With GGA-PBE, we obtain for HfSiO4 (P2) (ε_[010] = -0.75%, uniaxial) a mean electron effective mass of 0.58 electron masses. Calculations on alpha-Si3N4 (P31c) (ε_[1-100] = +1%, uniaxial) with GGA-PBEsol yield a mean electron effective mass of 0.69 electron masses. As measured, Si3N4 (amorphous) has an electron mass of 0.5 m_e (film, approximate value). Calculations on FePtNi2 (C2/m) with MACE-MPA-0 (machine-learned potential) yield a formation energy of -0.09 eV per atom. With GGA-PBEsol, we obtain for AuBiSe2 (P3m1) (P = 8 GPa) a volume of 21.7 Å³ per atom. Calculations on SiSn (Fm-3m) with GGA-PBEsol yield a density of states within about 0.2 eV of the Fermi level of 0.524 states/eV per atom, a mean Fermi velocity of 13.04 10⁵ m/s and an energy relative to the Cm structure of 125.7 meV/atom. With GGA-PBEsol, we obtain for Cd3Zn2S3Se2 (Cm) a theoretical smallest direct gap of 0.969 eV. With PET-OMat-S+D3(BJ) (machine-learned potential), we obtain for WMoS2Se2 (P-6m2) (ε_[1-100] = -2%, uniaxial) a volume of 18.4 Å³ per atom. Calculations on CdMgSe2 (P3m1) with GGA-PBE (remark: doubtful) yield a static dielectric constant of 9.0. Calculations on zinc blende MgSe (F-43m) with GGA-PBE yield a theoretical smallest direct gap of 2.539 eV. Experimentally, it has a band gap of 4.0 eV (zincblende). Calculations on rutile TiO2 with GW (G0W0 from PBEsol) yield a theoretical band gap of 3.18 eV. When it is measured, the band gap is 3.0 eV (rutile, bulk). Calculations on Ga2Al4NAs5 (P3m1) with GFN1-xTB (tight binding) yield a lowest optical phonon at the zone centre (negative if imaginary) of 30.52 cm⁻¹. With rev-vdW-DF2, we obtain for h-BN (ε_[0001] = -1.5%, uniaxial) a volume of 8.8 Å³ per atom. When unstrained BN (P63/mmc) is measured, the volume is 9.04 Å³/atom (diffraction). With GGA-PBE, we obtain for TbCo9Si4 (I4/mcm) a volume of 12.1 Å³ per atom. When TbCo9Si4 (I4/mcm) is measured, the volume is 12.43 Å³/atom (diffraction). With RPBE, we obtain for Cd3Ge (Fm-3m) (remark: doubtful) a density of states within about 0.2 eV of the Fermi level of 0.359 states/eV per atom and a mean Fermi velocity of 8.095 10⁵ m/s. With DFT-LDA, we obtain for In3GaAs4 (P-43m) (remark: doubtful; without LO-TO splitting) a highest zone-center phonon frequency of 230 cm⁻¹. Calculations on Ag2Cu2Al (R3m) with BLYP (remark: doubtful: the k-mesh, or the interpolation on it, may be too coarse) yield a density of states within about 0.2 eV of the Fermi level of 0.281 states/eV per atom.